PBEsol predicts that RbKS (P42/mmc) (remark: without LO-TO splitting) has an ω_max(Γ) of 183 cm-1.

HISS gives LuScN2 (C2/m) a theoretical band-gap energy of 1.37 eV.

SevenNet-0 (machine-learned potential) gives CrAlGa3 (R-3m) a GH of 39.63 GPa, a modulus of elasticity (Hill average) of 105.5 GPa, a max. Γ phonon freq. (computed cell) of 409.2 cm-1, a ν (Hill average) of 0.331, a polycrystalline longitudinal elastic wave velocity vl of 5.434 km s⁻¹ and a transverse sound velocity vt of the polycrystalline aggregate of 2.732 km s⁻¹.

TM gives WMoPtNi (Pmmm) a mean atomic volume of 14.1 Å3/atom.

PBEsol predicts that rhombohedral KNbO3 (R3m) (+1.5% uniaxial strain along [1-100]) has a mean atomic volume of 12.9 Å3/atom. Measurements on unstrained KNbO3 (P4mm) find a volume of 12.98 Å³/atom (diffraction).

SevenNet-0 (machine-learned potential) gives Ba2Y2AgAuSe2Te4 (Amm2) a ΔEf of -1.38 eV atom⁻¹.

DSH predicts that AlBN2 (Cm) has a theoretical minimum direct band gap of 5.521 eV.

r2SCAN+rVV10 predicts that Sc2Se3 (P-3m1) (lattice parameters set to Sc2S3 values) has a theoretical band-gap energy of 0.87 eV. Measurements on unstrained Sc2Se3 (Fddd) find a band gap of 2.13 eV.

LDA predicts that SrCP2 (R-3m) has a ΔEf of 0.04 eV atom⁻¹.

r2SCAN+D3(BJ) predicts that BiSb3S4Te2 (Cm) (uniaxial strain ∥ [010]: -1%) has a theoretical minimum direct band gap of 0.784 eV.

r2SCAN gives KIO3 (R3c) a lattice constant a of 6.292 Å, a cell parameter along the c axis of 15.55 Å, a theoretical density of 3.998 g cm⁻³ and a mean NN distance of 2.018 Å. In experiments on KIO3 (P1), the density is 3.9 g/cm³ (293 to 298 K).

HSE06 gives Sn3GeSe4 (Cm) a theoretical band-gap energy of 1.41 eV.